Simulation summary

WMoTe4 (Cm, No. 8); SevenNet-0+D3(BJ) (machine-learned potential); bulk modulus: 50 GPa
Ga2NP (Pmn2_1, No. 31); DFT-PBEsol; bulk modulus: 116 GPa
Ga6N5P (Cm, No. 8); PET-OMat-S (machine-learned potential); bulk modulus: 137 GPa
Cd2Zn4S3Te2Se (Cm); Stillinger-Weber (force field); bulk modulus: 72 GPa
Cd4S2TeSe (I-42m); DFT-PBEsol; bulk modulus: 53 GPa
Na3Cl2I (P-3m1, No. 164); PET-OMAD-S+D3(BJ) (machine-learned potential); bulk modulus: 26 GPa
PtZnGa2Al2 (R3m, No. 160); SevenNet-l3i5 (machine-learned potential); bulk modulus: 86 GPa
Na5LiCl4Br2 (C2, No. 5); PET-MAD-S 1.6 (machine-learned potential); bulk modulus: 26 GPa
W2Se3Te (C2/m, No. 12); MACE-MPA-0+D3(BJ) (machine-learned potential); bulk modulus: 64 GPa
Pt2Co3Ni3 (C2/m); MACE-MPA-0 (machine-learned potential); bulk modulus: 220 GPa
Mo3S4Se2 (Cm, No. 8); PET-MAD-S 1.6+D3(BJ) (machine-learned potential); bulk modulus: 46 GPa
Al4As3P (P6_3mc, No. 186); PET-OMat-S (machine-learned potential); bulk modulus: 69 GPa
Sn3Si2C4Ge (P1, No. 1); PET-OMat-S+D3(BJ) (machine-learned potential); bulk modulus: 130 GPa
VSiC2 (P3m1); MACE-MPA-0 (machine-learned potential); bulk modulus: 181 GPa
Sn5SiGe6 (P31m); PET-OMAD-S (machine-learned potential); bulk modulus: 52 GPa
CoNi3B2 (Fmm2, No. 42); PET-OMat-S (machine-learned potential); bulk modulus: 256 GPa
Zn6S2SeTe3 (P3m1, No. 156); MACE-MPA-0 (machine-learned potential); bulk modulus: 47 GPa
Al6As4SbP (Cm, No. 8); DFT-PBE; bulk modulus: 66 GPa
NbAsP (C2/m); PET-OMat-S+D3(BJ) (machine-learned potential); bulk modulus: 130 GPa
B1 lead sulfide; DFT-PBEsol; bulk modulus: 60 GPa; vs expt.: bulk modulus = 51 GPa (alpha, rock salt (B1), angle-dispersive powder XRD in DAC)
Li2TaNbO6 (R3); DFT-PBEsol; bulk modulus: 89 GPa
copper indium telluride (CuInTe2) (P3m1, No. 156); PET-MAD-S 1.6 (machine-learned potential); bulk modulus: 45 GPa; vs expt.: CuInTe2 (I-42d): bulk modulus = 45 GPa (at room temperature)
Fe3Co (Pmma, No. 51); PET-OMat-S (machine-learned potential); bulk modulus: 156 GPa
Si2SnGe (P4/mmm, No. 123); PET-OMAD-S (machine-learned potential); bulk modulus: 79 GPa
CuPt3Al12 (Im-3m, No. 229); EAM (force field); bulk modulus: 140 GPa
InGaSb2 (P3m1, No. 156); PET-MAD-S 1.6+D3(BJ) (machine-learned potential); bulk modulus: 46 GPa
CoNiGeSi (Pmn2_1, No. 31); PET-OMat-S (machine-learned potential); bulk modulus: 161 GPa
Fe2TeSO8F2 (C2, No. 5); SevenNet-0 (machine-learned potential) (remark: not the ground state); bulk modulus: 45 GPa
MnFeCo6Pt2Ni6 (I-42m, No. 121); MACE-MPA-0 (machine-learned potential); bulk modulus: 196 GPa
Nb6PbSi (Pm-3); DFT (r2SCAN); bulk modulus: 176 GPa
CoPd2Ni (Pmmm, No. 47); PET-OMat-S (machine-learned potential); bulk modulus: 158 GPa
Li3Mg5 (Im-3m); DFT-PBE; bulk modulus: 27 GPa